Calculated properties

According to LDA, rhombohedral Ga7Te10 (R32) (remark: doubtful: it includes the strain energy of another functional's geometry) has a formation energy from the elements of -0.25 eV/atom. When it is measured, the formation enthalpy is -958 kJ/mol, or -0.584 eV per atom (relying on a tabulated enthalpy of Ga₂Te₃, at 298 K, by the electromotive force method).
At the GAM level, monoclinic Fe2CuCo2Pt4 (C2/m) shows a magnetic moment of 1.25 μB per atom.
According to r²SCAN, a gold-for-platinum substitution in L1₂-ordered Pt3Ag (1 in every 24 substituted) has a lattice parameter a of 3.974 angstrom, a ⟨dNN⟩ (dopant site, 12-fold coordination) of 2.829 angstrom and a ΔV_atom/V_atom of 0.468 %.
According to PBEsol, orthorhombic ordered Sn2CdTe2.5S0.5 (Cmmm) (remark: doubtful: the cell and its end members may not have kept one structure) has a ΔE_mix vs. I4/mmm Sn2CdS3 and I4/mmm Sn2CdTe3 of 26.69 meV per atom.
At the r2SCAN+D3(BJ) level, a nanosheet of triclinic NbSe2Cl2 (P-1) (2-layer stack) shows an electron effective mass of 2.95 m_e.
At the r²SCAN level, MgRhPdZn (F-43m) shows a formation energy from the elements of -0.60 eV/atom.
According to PBEsol, Ga substituting for Ge (site 2 of 2) in Ge2ZrTiO6 (R3m) (1 in 6) (remark: doubtful: two programs disagree under PBEsol) has a net spin magnetization integrated over the cell of 0.125 Bohr magnetons and a largest single-site spin moment (m_max) of 0.019 Bohr magnetons.
At the r²SCAN level, the (11-20) facet of rhombohedral KLaSSe (R3m) (slab thickness = 4.3 Å) shows an IP of 4.99 eV.
According to PBEsol, the (110) facet of orthorhombic K2LiInAs2 (Cmce) (slab thickness = 9.9 Å) has an E_vac − E_CBM of 2.86 eV.
According to PET-MAD-S 1.6+D3(BJ) (machine-learned potential), MgS (P42/mnm) has a G_Hill of 14.39 GPa, a polycrystalline Young's modulus (Hill) of 39.65 GPa, an elastic constant C11 of 58.79 GPa, an elastic constant C12 of 46.08 GPa, an elastic constant C13 of 49.44 GPa and an elastic constant C33 of 96.73 GPa.
At the PET-OMAD-S+D3(BJ) (machine-learned potential) level, the (100) facet of tetragonal Cs2NbSeCl5 (I4mm) (slab thickness = 3.6 Å) shows an E_surf of 0.25 J m-2.
According to r²SCAN, an iridium-for-platinum substitution (4-fold site) in orthorhombic Y2Pt3CuGe4 (C222) (1 in every 9 substituted) has an electronic DOS in a window of about ±0.4 eV centered on the Fermi energy of 0.424 states/eV per atom.
At the r²SCAN level, a neutral phosphorus vacancy defect in hexagonal Ba5Al5P (P-6m2) (cell size N_atoms = 44) shows an avg. 1NN radial relaxation around the defect (+ outward, − inward) of 0.259 angstrom and a maximum displacement of a host atom from its unrelaxed position of 0.409 angstrom.
At the r2SCAN+D3(BJ) level, neutral antisite sulfur on the nitrogen sublattice (site 2 of 3) in triclinic VS2N3Br2 (P-1) (pure-element reservoirs, 32-atom supercell) shows a formation energy E_f of -0.04 eV.
According to HSE12, the (100) facet of monoclinic Mg2Zn3Al2 (C2/m) (slab thickness = 9.1 Å) has a WF of 3.88 eV.
At the DD-r2SCANH level, a hafnium-for-cadmium substitution in stannite Cu2CdSiTe4 (1 in every 4 substituted) shows a calculated largest gap near EF of 0.365 eV and a largest single-site spin moment (m_max) of 0.000 Bohr magnetons.
At the BEEF-vdW level, triclinic Ti8FeCo3In4 (P1) (remark: doubtful: it includes the strain energy of another functional's geometry) shows a formation energy from the elements of -0.21 eV/atom.
At the r²SCAN level, In substituting for Sb in Cu3SbSe4 (I-42m) (1 in 4) shows an energy of substitution of -1.38 eV.
At the r2SCAN+SOC level, the (100) facet of monoclinic Pb4CdTe5 (C2/m) (slab thickness = 3.9 Å) (remark: doubtful: it includes the strain energy of another functional's geometry) shows an E_surf of 0.29 J m-2.
According to PBEsol+D3(BJ), Zn3Cd3S4Se2 (P1) has a calculated energy gap of 0.96 eV.
According to r2SCAN+rVV10, monoclinic Hf3Ta2Se10 (C2/m) has an electronic DOS in a window of about ±0.4 eV centered on the Fermi energy of 0.283 states/eV per atom.
At the PBEsol level, a (101) slab of SrRuGa (~8 Å thick, indexed on the ordered crystal's axes, outermost Ga replaced by Ge) shows a WF of 3.72 eV.
According to MGGAC, trigonal MgPb2S2Se (P3m1) has a calculated largest gap near EF of 0.916 eV and a calculated highest occupied to lowest unoccupied eigenvalue gap of 0.916 eV.
At the SevenNet-0 (machine-learned potential) level, orthorhombic Hf4InBi (Cmmm) (remark: doubtful: it relaxed to a cell whose proportions differ from the given one's by over 8%) shows an atomic volume of 22.7 Å³ per atom.